Calculated properties

At the rev-vdW-DF2 level, trigonal CdSiAsCl (P3m1, No. 156) (remark: doubtful) shows a N(E) within ~0.2 eV of EF of 0.240 states/eV per atom.
At the GGA-PBE level, trigonal Li3Ag3PAs (P3m1, No. 156) (external pressure of 10 GPa) shows a N(E) within ~0.2 eV of EF of 0.059 states/eV per atom.
At the MS2 level, rhombohedral La2Zn17 (R-3m, No. 166) shows a N(E) within ~0.4 eV of EF of 0.265 states/eV per atom.
According to GGA-PBEsol, lepidocrocite (HFeO2) (Cmcm, No. 63) (external pressure of 10 GPa) (remark: not the ground state; doubtful: it relaxed to a cell whose proportions differ from the given one's by over 8%) has a V/N of 7.2 A^3/atom. In the lab, HFeO2 (Cmcm) at ambient pressure shows a volume of 9.26 Å³/atom (diffraction).